formula  symmetry  system  method  result  observed
4H-Ag  P63/mmc  -  r2SCAN+rVV10  average volume per atom 17 Å3/atom  volume 18.04 Å³/atom (diffraction)
Ag₂Pd₆S  No. 225  (1 1 1) facet  the study of adsorption in HSE06 (starting from r2SCAN's structures)  E_ad of H using HSE06 -0.84 eV  -